Within GGA-PBEsol, tetragonal Mg$_{4}$Mn$_{4}$Si$_{3}$Ge (I4mm) (remark: not the ground state) is found to have a volume of 15.2 Å³ per atom. Within GGA-PBEsol, orthorhombic InHCl (Immm) is found to have a volume of 30.1 Å³ per atom. Au3CoNi2O6 (C2/m) was studied in HISS (remark: not the ground state; doubtful), where its volume equals 11.2 Å³ per atom. As measured, unstrained Bi2Te3 (R-3m) has a volume of 33.87 Å³/atom (diffraction). rhombohedral Bi$_{2}$Te$_{3}$ (-2.4% [1$\bar{1}$00] uniaxial strain) was studied in HSE06+D3, where its volume equals 34.2 Å³ per atom. Within r²SCAN, tetragonal Li$_{2}$ZnSnTe$_{4}$ (I$\bar{4}$2m) is found to have a volume of 31.2 Å³ per atom. Within LDA, trigonal Mo$_{2}$CrS$_{2}$Se$_{4}$ (P3m1) (ε$_{biax}$ = -1% in the (0001) plane) (remark: not the ground state; doubtful) is found to have a volume of 18.3 Å³ per atom. orthorhombic Rb$_{2}$Li$_{2}$TeSe (Imma) was studied in mBEEF, where its volume equals 29.7 Å³ per atom. CsCl-type CoSi (Pm-3m) was studied in r²SCAN+rVV10, where its volume equals 10.5 Å³ per atom. In experiments on unstrained Ag2ZnSiO4 (Pc), the volume is 12.98 Å³/atom (diffraction). Within r²SCAN+D3(BJ)-ATM, monoclinic Ag$_{2}$ZnSiO$_{4}$ (Pc) (-1% [001] uniaxial strain) is found to have a volume of 12.8 Å³ per atom. Within PET-MAD-S 1.6 (machine-learned potential), rhombohedral In$_{2}$S (R$\bar{3}$m) is found to have a volume of 25.9 Å³ per atom. Within PET-OMat-S (machine-learned potential), tetragonal GaAl$_{4}$As$_{4}$Sb (I$\bar{4}$m2) is found to have a volume of 24.9 Å³ per atom. hexagonal La$_{2}$Ni$_{2}$GeSi (P$\bar{6}$m2) was studied in SG4, where its volume equals 20.2 Å³ per atom. tetragonal In$_{5}$GaSb$_{6}$ (P$\bar{4}$m2) was studied in SCAN+rVV10, where its volume equals 33.5 Å³ per atom. rhombohedral GdScO$_{2}$ (R$\bar{3}$m) (pressure: 4 GPa) was studied in GGA-PBEsol, where its volume equals 16.4 Å³ per atom. trigonal AuSbAs (P3m1) was studied in r²SCAN, where its volume equals 22.0 Å³ per atom. Within r²SCAN, hexagonal CuIn (P6/mmm) is found to have a volume of 18.3 Å³ per atom.